DFT results

[GGA-PBEsol] Sr₂ZrRuO₆ (space group I4/m, No. 87), +1.2% axial strain in the [100] direction: V/N = 12.9 Å^3/atom
[AM05] InAl₄N₅ (space group R-3m, No. 166), (0001)-plane biaxial strain: -2.25%: V/N = 8.9 Å^3/atom
[r²SCAN] CdPbSSe (space group R3m, No. 160), (0001)-plane biaxial strain: -0.8%: calculated smallest valence-to-conduction band gap at the same k-point = 1.362 eV
[r²SCAN] Li₂AuSn (space group F-43m, No. 216): lowest ω_opt(Γ) (< 0 if imaginary) = 111.9 1/cm
[GGA-PBEsol] Cu3AsS4 (space group Pmn21), +0.75% biaxial strain in the (001) plane: V/N = 17.9 Å^3/atom; vs lab value: unstrained Cu3AsS4 (Pmn21): volume = 18.27 Å³/atom (diffraction)
[SevenNet-0 (machine-learned potential)] Ca₃FeN₃ (space group P6₃/m, No. 176), (0001) biaxial strain, ε∥ = +1%, ε⊥ = 0: strain energy = 1.533 meV/atom, half-trace of the in-plane stress tensor (compression negative) = 1.424 GPa
[GGA-PBEsol] Fe₄SbAs (space group P4mm, No. 99), (110) biaxial strain, ε∥ = -3.6%, ε⊥ = 0: calculated band-gap energy = 0.00 eV
[GGA-PBE] Zn₃Sn₂Se₂Te₃ (space group I4mm, No. 107), at p = 2 GPa: length of lattice vector a = 4.150 Å, unit-cell edge length c = 29.02 Å, density = 6.473 g cm⁻³, mean NN distance = 2.746 Å, average distance from the Zn site to the atoms in its nearest-neighbour shell = 2.815 Å
[bond-order (force field)] CdZnTe2 (space group P3m1), +1% biaxial strain in the (0001) plane: lowest ω_opt(Γ) (< 0 if imaginary) = 62.50 1/cm
[PET-MAD-S 1.6 (machine-learned potential)] BaW₆O₁₈ (space group P6mm, No. 183), (0001)-plane biaxial strain: -3%: strain energy = 36.92 meV/atom, half-trace of the in-plane stress tensor (compression negative) = -14.36 GPa
[HSE06@PBE] alpha-PbO2-type SnO₂ (space group Pbcn, No. 60), (010)-plane biaxial strain: +1%: calculated smallest valence-to-conduction band gap at the same k-point = 2.843 eV; vs lab value: SnO2 (Pbcn): band gap = 3.74 eV (film, optical transmission)
[PBE+D3(BJ)] PbSiP₂ (space group P3m1, No. 156): length of lattice vector a = 3.722 Å, unit-cell edge length c = 8.464 Å, density = 4.860 g cm⁻³, mean NN distance = 2.350 Å, minimum distance from P to its nearest neighbors = 2.212 Å, maximum first-shell P–neighbour separation r_max = 2.346 Å